{"compound": "spinel Zn2SiO4", "method": "DFT-PBEsol", "static εr": 11.9, "experimental value": "Zn2SiO4 (willemite, R-3): static permittivity = 6.6 (ceramic, microwave frequency)"}
{"compound": "α-LiGaO2", "system": "uniaxial [11-20] strain of +2.4%", "method": "DFT-PBEsol", "static εr": 17.7, "experimental value": "unstrained LiGaO2 (Pna21): static permittivity = 8.5 (for longitudinal-wave transducer element)"}
{"compound": "KNaSe", "space_group": "Pnma", "method": "DFT-PBEsol", "static εr": 8.7}
{"compound": "rutile GeO2", "space_group": "P4_2/mnm", "method": "DFT-PBEsol", "static εr": 13.9, "experimental value": "static permittivity = 14.5 (single crystal, in the basal plane, infrared reflectance)"}
{"compound": "alpha-quartz SiO2", "space_group": "P3_221", "system": "+2% isotropic strain within the (0001) plane", "method": "DFT-PBE", "static εr": 4.5, "experimental value": "unstrained SiO2 (quartz, P3121): static permittivity = 4.5 (at 1.8 GHz)"}
{"compound": "vacancy-ordered double perovskite Rb2TeCl6", "space_group": "Fm-3m", "system": "-3.6% isotropic strain within the (001) plane", "method": "DFT-PBE", "static εr": 9.8}
{"compound": "YScInN3 (yttrium scandium indium nitride)", "space_group": "P3m1", "system": "shear strain of +3% between the [11-20] and [1-100] directions", "method": "DFT-PBE", "static εr": 51.7}
{"compound": "Mg3ZnO4 (magnesium zinc oxide)", "space_group": "P4/mmm", "method": "DFT (r2SCAN)", "static εr": 12.3}
{"compound": "HfSiC2", "space_group": "P3m1", "system": "-0.5% isotropic strain within the (11-20) plane", "method": "DFT-PBE", "remark": "doubtful", "static εr": 18.6}
{"compound": "Ba2ZrTiO6 (barium zirconium titanium oxide)", "space_group": "P4mm", "system": "initial symmetry P4mm", "method": "DFT-PBEsol", "static εr": 53.6}
{"compound": "rhombohedral BiI3", "space_group": "R-3", "method": "PBE+D3(BJ)", "static εr": 13.3, "experimental value": "static permittivity = 54 (rhombohedral, in the basal plane)"}
{"compound": "alpha-LiH2N", "space_group": "I-4", "system": "-1.5% isotropic strain within the (110) plane", "method": "DFT-PBEsol", "static εr": 6.5}
{"compound": "2H-AlP", "system": "uniaxial [1-100] strain of -2%", "method": "DFT-PBEsol", "static εr": 10.6, "experimental value": "unstrained AlP (F-43m): static permittivity = 9.8 (compilation)"}
{"compound": "AgAsO2", "space_group": "C2", "system": "ε = +1.5% along [001], all other strain components zero", "method": "DFT-PBEsol", "static εr": 9.2}
{"compound": "Ba2AlTaO6 (barium aluminum tantalum oxide)", "space_group": "P4/mmm", "method": "DFT-PBEsol", "remark": "doubtful", "static εr": 37.8}
{"compound": "Li2SrSnS4 (lithium strontium tin sulfide)", "space_group": "I-42m", "system": "uniaxial [100] strain of +2.4%", "method": "DFT (r2SCAN)", "static εr": 10.3}